Computed values

Hg2Mg3S6Zn (space group P3m1, no. 156) (in the Cd3Hg2ZnS6 lattice) was studied in HISS+SOC, where its calculated minimum direct band gap equals 1.948 eV.

O3Sr2Zn (space group Pnma, no. 62) was studied in HSE06, where its calculated minimum direct band gap equals 4.291 eV.

Al2Mg2S3Te2 (space group P-3m1, no. 164) (external pressure of 1.5 GPa) was studied in r2SCAN+D4, where its calculated minimum direct band gap equals 3.238 eV.

bismuth(III) fluoride (BiF3) (space group Cmcm, no. 63) was studied in HSE06+D3, where its calculated minimum direct band gap equals 6.400 eV.

AgSnGaF6 (space group P312) (on the lattice of NaSnGaF6) was studied in HSE06, where its calculated minimum direct band gap equals 4.611 eV.

magnesium metastannate (MgSnO3) (space group P21/m, no. 11) (ε_[010] = -0.8%, uniaxial) was studied in PBEsol, where its calculated minimum direct band gap equals 2.419 eV.

Within EV93, SrCaBeP2 (space group Cmc21) is found to have a calculated minimum direct band gap of 1.321 eV.

Within TASK, AgO4VZn (space group I-4, no. 82) (+1.6% (100) biaxial strain, out-of-plane dimension fixed) is found to have a calculated minimum direct band gap of 3.072 eV.

Within DD-PBE0, AgCl4Li3 (space group R3m, no. 160) (biaxially strained by +1% in the (0001) plane) is found to have a calculated minimum direct band gap of 6.066 eV.

InAl2P2N (space group I-4m2) was studied in mTASK, where its calculated minimum direct band gap equals 1.206 eV.

Within BLYP, C6MgN6O6Pb2 (space group R-3, no. 148) is found to have a calculated minimum direct band gap of 3.841 eV.

Within r2SCAN, Ca4MgTe5 (space group Immm, no. 71) is found to have a calculated minimum direct band gap of 2.319 eV.

Within HSE06+D3(BJ), POF (space group P21) is found to have a calculated minimum direct band gap of 5.386 eV.

Hg2S5Zn3 (space group R3m, no. 160) was studied in GW (G₀W₀@r2SCAN), where its calculated minimum direct band gap equals 1.491 eV.

Al3As3In2P2 (space group Imm2, no. 44) (external pressure of 2 GPa) was studied in r2SCANh, where its calculated minimum direct band gap equals 2.099 eV.

Within M06-SX, SiP (space group R3m) (+1% uniaxial strain along [1-100]) is found to have a calculated minimum direct band gap of 2.730 eV. In the lab, unstrained SiP (Cmc21) shows a band gap of 1.71 eV.